First-principles data

Formula & Space group & Case & observed & Method & Volume per atom [Å³/atom] \\
\hline
Cs2AuScI6 & P4/mmm & - & - & DFT-r2SCAN & 42.4 \\
Pb2ZrTiO6 & P4mm & -1.5% biaxial strain in the (001) plane & - & DFT-PBE & 14.6 \\
Ga5AlN3Sb3 & #6 & - & - & PET-OMAD-S (machine-learned potential) & 21.1 \\
hcp Co & P63/mmc & +2% biaxial strain in the (0001) plane & unstrained Co (P63/mmc): volume = 11.07 Å³/atom (diffraction) & DFT-PBEsol & 10.6 \\